Simulation summary

When a two-dimensional crystal of ordered Sb₂Se₁.₅Te₁.₅ in Pm (1L) is calculated with HSE06@PBE, the theoretical E_g^dir is 1.276 eV.
We ran PBE+D3(BJ) on ordered Cd₀.₅Zn₀.₅S(112̄0) surface in R3m (4.0 Å thick film) and found that its theoretical E_g^dir is 2.397 eV.
When N-melilite La₂Si₃N₄O₃ is calculated with r²SCAN, the theoretical E_g^dir is 3.756 eV.
We ran PBEsol+D3(BJ) on BiSbSe₃ in Pnma and found that its theoretical E_g^dir is 0.884 eV.
When ilmenite-type zinc metastannate(0001) surface in R3̄ (4.8 Å thick film) is calculated with PBEsol, the theoretical E_g^dir is 2.401 eV. In experiments on bulk ZnSnO3 (R-3), the band gap is 3.7 eV (powder, optical absorption).
When a two-dimensional crystal of α-germanium selenide (2 layers thick) is calculated with HSE06@PBE, the theoretical E_g^dir is 1.558 eV. Measurements on GeSe (Pnma) find a smallest direct gap of 1.52 eV (nanostructure, 4 layers, diffuse reflectance).
We ran HSE06 on zinc blende boron phosphide(110) surface in F4̄3m (16.0 Å thick film) and found that its theoretical E_g^dir is 2.345 eV. In the lab, BP (F-43m) shows a smallest direct gap of 4.25 eV (film, photo- and electroreflectance).
When C (carbon) in Fd3̄m is calculated with HSE06@PBE, the theoretical E_g^dir is 6.934 eV. Experiment gives C (Fd-3m) a smallest direct gap of 7.4 eV (diamond, 298 K).
When a two-dimensional crystal of HfZrN₂I₂ in R3m (2 layers thick) is calculated with HSEsol, the theoretical E_g^dir is 2.788 eV.
When KMgAs(100) surface in P4/nmm (11.4 Å thick film) is calculated with RPBE, the theoretical E_g^dir is 1.050 eV.
We ran PBE+D3(BJ) on InAlS3 in Cm and found that its theoretical E_g^dir is 1.929 eV.
When the (100) surface plane of InI (indium(I) iodide) in Cmcm (9.5 Å thick film) is calculated with PBE0@PBE, the theoretical E_g^dir is 2.950 eV.
When a two-dimensional crystal of 3R-MoSSe (4 layers thick) is calculated with PBE+D3(BJ) (remark: doubtful: the gap is so narrow that the bands may be crossed or inverted), the theoretical E_g^dir is 0.285 eV.
We ran PBEsol on the (001) surface of CdBiS2Cl in Pnma (6.3 Å film) and found that its theoretical E_g^dir is 1.057 eV.
When Cd₂Zn₃S₃Se₂ in R3m is calculated with HSE06, the theoretical E_g^dir is 2.403 eV.
We ran HSE06 on h-tungsten trioxide(112̄0) surface in P6/mmm (12.4 Å thick film) and found that its theoretical E_g^dir is 2.229 eV. As measured, bulk WO3 (P21/c) has a smallest direct gap of 3.5 eV (direct optical gap, photoelectrochemical).
When Ti₂N₂O in Cmc2₁ is calculated with PBEsol, the theoretical E_g^dir is 2.164 eV.
When the (001) surface of Ge in P43212 (9.0 Å film, hydrogen-capped) is calculated with r²SCAN, the theoretical E_g^dir is 1.641 eV.
We ran PBE on the (001) surface of monoclinic LaTaO4 in P21/c (3.8 Å film) and found that its theoretical E_g^dir is 4.229 eV.
When SnGe₄STe₄(112̄0) surface in R3m (8.4 Å thick film) is calculated with SCAN, the theoretical E_g^dir is 1.003 eV.
When a sheet of Bi2Te2S in R-3m (1 layer) is calculated with PBE0@PBE, the theoretical E_g^dir is 2.405 eV. When bulk Bi2Te2S (R-3m) is measured, the band gap is 0.22 eV (polycrystal, from the Seebeck coefficient against temperature).
When a slab cut parallel to the (112̄0) plane of NaBiS₂ (sodium bismuth sulfide) (roughly 8 Å in thickness, a {110} face of the cubic parent, outermost bismuth substituted with antimony) is calculated with LDA (VWN), the theoretical E_g^dir is 1.818 eV.
When a sheet of 1T-HfSe2 in P-3m1 (1 layer) is calculated with LDA, the theoretical E_g^dir is 1.328 eV. As measured, bulk HfSe2 (1T, P-3m1) has a smallest direct gap of 2.02 eV (reflectivity).
We ran rev-vdW-DF2 on a two-dimensional crystal of ordered Sn₀.₅Ge₀.₅Se in Pmc2₁ (2 layers thick) and found that its theoretical E_g^dir is 0.905 eV.